DFT results

Au2SnTe3 (space group Cmc21) by r2SCAN meta-GGA -> volume 32.6 Å³ per atom
Ti6Nb3FeRu2 (space group Cmmm), -1.5% uniaxial strain along [100] by r2SCAN meta-GGA -> volume 15.7 Å³ per atom
RuIrO4 (space group Pmn21, #31), biaxially strained by +2.4% in the (001) plane by SevenNet-0 (machine-learned potential) -> volume 11.0 Å³ per atom
Mg2Sc3AlO8 (space group R-3m) by rigid-ion Morse (force field) -> volume 11.4 Å³ per atom
In3Ga3P2As4 (space group P3m1), +1.6% biaxial strain in the (11-20) plane by PET-OMAD-S (machine-learned potential) -> volume 25.1 Å³ per atom
CdGa2AsPO7 (space group R3, #146) by DFT (PBEsol) -> volume 14.6 Å³ per atom
ordered Sn0.75Si0.25 (space group Imm2, #44) by r2SCAN meta-GGA -> volume 31.0 Å³ per atom
AuPd2CuSn2 (space group P3m1, #156), under uniaxial strain of -0.5% in the [1-100] direction by PET-OMat-S (machine-learned potential) -> volume 17.6 Å³ per atom
CSe2 (space group Pnma), at 4 GPa by rVV10 -> volume 22.7 Å³ per atom
Cu3SbTe4 (space group P-43m, #215) by SOGGA -> volume 26.8 Å³ per atom
B3 TiC by MS-B86bl -> volume 13.3 Å³ per atom [measured: TiC (Fm-3m): volume = 10.13 Å³/atom (diffraction)]
ZrMo3S2Te6 (space group P3m1, #156) by rev-vdW-DF2 -> volume 23.9 Å³ per atom
Mg3CdN2O (space group P4/mmm, #123) by r2SCAN meta-GGA -> volume 11.8 Å³ per atom
Y6Ru4ZnCd (space group P4/mmm, #123), under 3 GPa pressure by DFT (PBEsol) -> volume 19.8 Å³ per atom
tetragonal SrRuO3 (space group I4/mcm, #140), biaxially strained by +1.2% in the (100) plane by PET-OMat-S (machine-learned potential) -> volume 12.6 Å³ per atom [measured: unstrained SrRuO3 (Pnma): volume = 12.08 Å³/atom (diffraction)]
Ir2PtAl3 (space group P4/mmm, #123) by mBEEF -> volume 13.4 Å³ per atom
Pt5CdSi (space group P4/mmm, #123) by HISS+SOC -> volume 15.6 Å³ per atom
Ir5CoAl4 (space group P4/mmm, #123), biaxially strained by +1% in the (001) plane by MACE-MPA-0 (machine-learned potential) -> volume 13.6 Å³ per atom
Ni2SSe2 (space group R-3m, #166) by rev-vdW-DF2 -> volume 16.1 Å³ per atom
Mo5Cr (space group C2/m) by MACE-MPA-0 (machine-learned potential) -> volume 15.1 Å³ per atom
Ni7Cu2 (space group P-31m), at 4 GPa by MEAM (force field) -> volume 10.9 Å³ per atom
LaAlSiO (space group P63mc, #186), under 2.5 GPa pressure by HSE06 hybrid DFT -> volume 19.2 Å³ per atom
UPtCu4 (space group F-43m, #216) by HSE06 hybrid DFT -> volume 14.1 Å³ per atom
Y4Zn3Ga (space group R-3m), at 3 GPa by DFT (PBEsol) -> volume 21.0 Å³ per atom